Within HSE06 hybrid DFT, a (10-10)-oriented SrPt2CuSi2 surface (P-3m1, trigonal) (7.2 Å film) is found to have a work function of 4.27 eV. Within r2SCAN meta-GGA, CaY2HfP4 (P2/m, monoclinic) is found to have a lattice constant a of 6.794 Å, a lattice constant b of 3.939 Å and a lattice constant c of 6.878 Å. a (100)-oriented Pd3Sn surface (I4/mmm, tetragonal) (4.1 Å film) was studied in HSEsol (remark: doubtful: it includes the strain energy of another functional's geometry), where its surface energy equals 1.54 J/m². Within MACE-MPA-0 (machine-learned potential), O_i^0 in Pb2SnS2Se (Pm, monoclinic) (24-atom cell, from the pure elements) is found to have a formation energy of -0.95 eV. B_i^0 in Ti3GaN2 (P63/mmc, hexagonal) (48-atom cell, from the pure elements) was studied in HSE06 hybrid DFT (remark: doubtful: it includes the strain energy of another functional's geometry), where its formation energy equals 1.59 eV. Within r2SCAN meta-GGA, a (110)-oriented ScTiNi2 surface (P4/mmm, tetragonal) (6.4 Å film) is found to have a work function of 3.69 eV. Within r2SCAN meta-GGA, LaBiO4 (C2/c, monoclinic) is found to have a formation energy of -2.16 eV per atom. Al_Sc^0 (site 2 of 2) in YSc4AlN6 (P2/m, monoclinic) (24-atom cell, from the pure elements) was studied in HSE06 hybrid DFT (remark: doubtful: it includes the strain energy of another functional's geometry), where its formation energy equals 2.39 eV. a (100)-oriented YPd3Au4 surface (I4/mmm, tetragonal) (4.1 Å film) was studied in HSE12, where its work function equals 4.53 eV. Within r2SCAN meta-GGA, a (110)-oriented RuRh4Al5 surface (P4/mmm, tetragonal) (8.4 Å film) is found to have a surface energy of 2.24 J/m². Within r2SCAN meta-GGA, a (100)-oriented Zr3N2 surface (Immm, orthorhombic) (9.8 Å film) is found to have a work function of 3.04 eV. The (110) surface of SrMg3La2 (P4/mmm) (5.6 Å film) was studied in DFT (PBEsol), where its work function equals 3.20 eV. Within DFT-LDA, Ni_Si^0 (site 2 of 2) in Zr2NiSi3 (Fmmm, orthorhombic) (24-atom cell) is found to have a density of states within about 0.4 eV of the Fermi level of 0.447 states/eV per atom. W_Nb^0 in NbWRuCo5 (Pmm2, orthorhombic) (32-atom cell, from the pure elements) was studied in r2SCAN meta-GGA, where its formation energy equals 0.61 eV. Within DFT (PBEsol), CaNi4Sb2 (I4/mcm) is found to have a formation energy of -0.41 eV per atom. Within DFT (PBEsol), Sc3Cu3SeS5 (P31m, trigonal) is found to have a hole mass (harmonic mean over directions) of 0.425 m_e, a shear modulus (Hill average) of 38.04 GPa, a Young's modulus (Hill average) of 100.5 GPa, a highest zone-centre vibration of the computed cell of 363.1 cm⁻¹, an energy of mixing from ScCuSe2 and ScCuS2 in the P3m1 structure of 4.720 meV/atom and a Poisson's ratio (Hill average) of 0.321. In the lab, undoped BiNbO4 (P-1) shows a band gap of 3.36 eV (powder, diffuse reflectance). Within revM11, Cu substituting for Bi (7-fold site) in BiNbO4 (P-1) (1 in 4) is found to have a theoretical widest gap near the Fermi level of 7.474 eV and a theoretical gap between filled and empty levels of 7.474 eV. Within DFT (PBEsol), Ti_Sb^0 (next to 3 Ti and 3 Zr) in Zr3TiSb2As2 (P3m1, trigonal) (32-atom cell, from the pure elements) is found to have a formation energy of 3.64 eV. a (110)-oriented Hf2Pt3Pd surface (P4mm, tetragonal) (7.2 Å film) was studied in HSE06 hybrid DFT, where its density of states within about 0.2 eV of the Fermi level equals 0.291 states/eV per atom. Within r2SCAN meta-GGA, TaTi2SiC4 (P3m1, trigonal) is found to have a formation energy of -0.24 eV per atom. When Cu2O (Pn-3m) is measured, the electron affinity is 3.1 eV (approximate value). a (100)-oriented dicopper oxide surface (Cmcm, orthorhombic) (7.4 Å film) was studied in HSE12s, where its electron affinity equals 3.75 eV. Within HSE06 hybrid DFT, ordered Mg0.75Zn0.25Te (Cm, monoclinic) (remark: doubtful: it includes the strain energy of another functional's geometry) is found to have a formation energy of -0.92 eV per atom. Within r2SCAN meta-GGA, TiNbMo5 (Fmm2, orthorhombic) is found to have a volume of 16.1 Å³ per atom. Within vdW-DF-cx, a neutral Li-on-Mg antisite in Li2MgZnN2 (R3m) (24-atom cell, from the pure elements) (remark: doubtful: it includes the strain energy of another functional's geometry) is found to have a formation energy of 1.50 eV. Nb_Mo^0 in NbMoO4 (I-4m2, tetragonal) (30-atom cell, from the pure elements) was studied in HSE06 hybrid DFT (remark: doubtful: it includes the strain energy of another functional's geometry), where its formation energy equals -3.56 eV. Within MACE-MPA-0 (machine-learned potential), Al_Mg in MgPd4In3 (I4/mmm, tetragonal) (1 in 4) is found to have a substitution energy of 0.11 eV. Within WC, a (100)-oriented RbMgBi surface (P4/nmm, tetragonal) (12.4 Å film) (remark: doubtful: it includes the strain energy of another functional's geometry) is found to have a surface energy of 0.40 J/m². FePd9Sn2 (P4/mmm) was studied in DFT (PBEsol), where its lattice constant a equals 3.937 Å and its lattice constant c equals 11.72 Å. Within HSE06 hybrid DFT, Hf3NbCN2 (Imm2, orthorhombic) is found to have a theoretical band gap of 0.00 eV. Cd2Al8As7PS2 (Pm, monoclinic) was studied in DFT (PBEsol), where its formation energy equals -0.50 eV per atom. a (100)-oriented CuAl2AsSe2 surface (I-4m2, tetragonal) (7.9 Å film) was studied in DFT (PBEsol), where its surface energy equals 0.59 J/m². The (010) surface of CuZnGaSe3 (Cm) (7.9 Å film) was studied in MS1 (remark: doubtful: it includes the strain energy of another functional's geometry), where its surface energy equals 0.32 J/m².